| compound | space group | system | method | remark | result | experimental value |
|---|---|---|---|---|---|---|
| Cs2Au2Br3Cl3 | Fmm2 | - | PBE | - | a 11.04 Å; unit-cell parameter b 11.69 Å; c 10.91 Å | - |
| GeSi13 | R3m | As dopant on a Si site (AsSi) (site 5 of 13), sublattice concentration 1/39 | PBE | - | a 3.889 Å; c 66.55 Å; mean dopant–neighbour distance over the 4 closest atoms 2.456 Å; relative change in volume per atom 0.113 % | - |
| RuAl2 | Fddd | - | PBEsol | - | a 4.702 Å; unit-cell parameter b 7.976 Å; c 8.772 Å | a = 4.716, b = 8.011, c = 8.788 Å (powder, X-ray Rietveld refinement, on the paper's own axes) |
| ordered InP0.4As0.6 | Cm | Se dopant on a P site (SeP) (site 2 of 2), sublattice concentration 1/6 | PBEsol | - | a 7.425 Å; unit-cell parameter b 4.279 Å; c 17.42 Å; mean dopant–neighbour distance over the 4 closest atoms 2.742 Å; relative change in volume per atom 1.573 % | - |
| Ga4AsN3 | P-43m | Ge substituting for Ga, 1 in 16 | PBEsol | - | a 4.800 Å; mean dopant–neighbour distance over the 4 closest atoms 2.032 Å; relative change in volume per atom 0.052 % | - |
| GaVC2 | R3m | - | PBEsol | doubtful | a 3.287 Å; c 15.52 Å | - |
| MgTiO3 | C2/m | - | PBEsol | - | a 11.16 Å; unit-cell parameter b 2.938 Å; c 6.556 Å | - |
| Hf3CN2 | C2/m | B substituting for C, 1 in 5 | r²SCAN | - | a 5.599 Å; unit-cell parameter b 9.722 Å; c 3.239 Å; mean dopant–neighbour distance over the 6 closest atoms 2.285 Å; relative change in volume per atom 0.743 % | - |
| SnSi2O6 | C2 | In dopant on a Sn site (InSn), sublattice concentration 1/4 | PBEsol | - | a 9.282 Å; unit-cell parameter b 4.874 Å; c 5.705 Å; mean dopant–neighbour distance over the 4 closest atoms 2.025 Å; relative change in volume per atom 1.266 % | - |
| Sc2InGaO6 | R3 | - | PBEsol | - | a 5.279 Å; c 14.13 Å | - |
| NaVO2 | C2/m | +1.5% equibiaxial strain in (001) ∥ hexagonal {0001} | PBEsol | not the ground state | a 5.185 Å; unit-cell parameter b 3.006 Å; c 5.626 Å | NaVO2 (C2/m): a = 5.222, b = 2.975, c = 5.649 Å (powder, 20 K, diffraction, on the paper's own axes) |
| ordered Mg0.5Zn0.5Se | R3m | Li dopant on a Mg site (LiMg), sublattice concentration 1/7 | PBE | - | a 4.117 Å; c 20.45 Å; mean dopant–neighbour distance over the 4 closest atoms 2.508 Å; relative change in volume per atom -0.958 % | - |
| ordered Cd0.25Zn0.75O | P3m1 | P dopant on an O site (PO) (site 3 of 8), sublattice concentration 1/24 | r²SCAN | - | a 3.320 Å; c 21.99 Å; mean dopant–neighbour distance over the 4 closest atoms 2.282 Å; relative change in volume per atom 2.416 % | - |
| Si4C3Ge | Amm2 | B substituting for C (site 1 of 2), 16.7% B | r²SCAN | - | a 3.202 Å; unit-cell parameter b 6.693 Å; c 9.638 Å; mean dopant–neighbour distance over the 4 closest atoms 1.990 Å; relative change in volume per atom 2.429 % | - |
| MgYGa | P-62m | - | LDA | - | a 7.121 Å; c 4.338 Å; calculated density 4.785 g/cm^3; mean NN distance 2.846 Å; minimum interatomic distance 2.748 Å | a = 7.269, c = 4.42 Å (293 K, diffraction) |
| TiZrCN | P4/mmm | - | r²SCAN | - | a 3.206 Å; c 4.434 Å | - |